| crystal | system | method | cell volume per atom [Å^3/atom] | observed |
|---|---|---|---|---|
| hexagonal HfB₂ | [0001] axis strained uniaxially by +3% | AM05 | 9.9 | unstrained HfB2 (P6/mmm): volume = 9.90 Å³/atom (diffraction) |